First-principles data

Al5PSb4 (R3m) | DFT-PBE (remark: doubtful: the gap is so narrow that the bands may be inverted) | electron effective mass: 0.12 electron masses
potarite (PdHg), +3% (001) biaxial strain | DFT-PBE | volume: 18.3 Å³ per atom; vs observed: unstrained PdHg (P4/mmm): volume 16.91 Å³/atom (diffraction)
LaIrSi3 (I4mm) | DFT-r2SCAN | volume: 18.1 Å³ per atom; vs observed: volume 17.99 Å³/atom (diffraction)
CdZnO2 (P3m1) | DFT-PBE | volume: 14.6 Å³ per atom
InGaN2 (P3m1), +1.5% strain applied along the [1-100] axis | DFT-PBEsol | mean transverse strain: -0.404 %
SiGe (P3m1) | DFT-PBEsol | shear modulus (Hill average): 56.75 GPa | Young's modulus (Hill average): 138.2 GPa | elastic constant C11: 168.2 GPa | elastic constant C12: 45.93 GPa | elastic constant C13: 29.28 GPa
GeBiSbTe4, ultrathin sheet | HSE06@PBE (remark: doubtful) | electron affinity: 4.71 eV
CuO4I (I-42m) | PBE+D3(BJ) (remark: doubtful) | mean distance to the nearest neighbour: 1.875 Å | lattice constant a: 4.824 Å | lattice constant c: 7.298 Å | mean distance from the Cu site to its 4 nearest neighbours: 1.987 Å
Ag2YAuCl6 (Fm-3m) | DFT-PBE | volume: 29.3 Å³ per atom
La4BiSb3 (Pm-3m) | DFT-r2SCAN | lattice constant a: 6.586 Å | density: 6.568 g/cm³ | mean distance to the nearest neighbour: 3.293 Å | shortest distance from Bi to its first shell of neighbours: 3.293 Å | longest distance from Bi to its first shell of neighbours: 3.293 Å
Sr2SnTiO6 (I4/m), -1.5% (100) biaxial strain | rigid-ion Morse (force field) (remark: doubtful) | energy relative to the unstrained cell: 6.045 meV/atom | mean in-plane stress, positive in tension: -5.187 GPa
VPt2Te6 (C2/m) | PBE+D3(BJ) | density: 9.044 g/cm³ | mean distance to the nearest neighbour: 2.698 Å | lattice constant a: 20.83 Å | lattice constant b: 3.939 Å | lattice constant c: 5.401 Å | β of the conventional cell: 90.42 °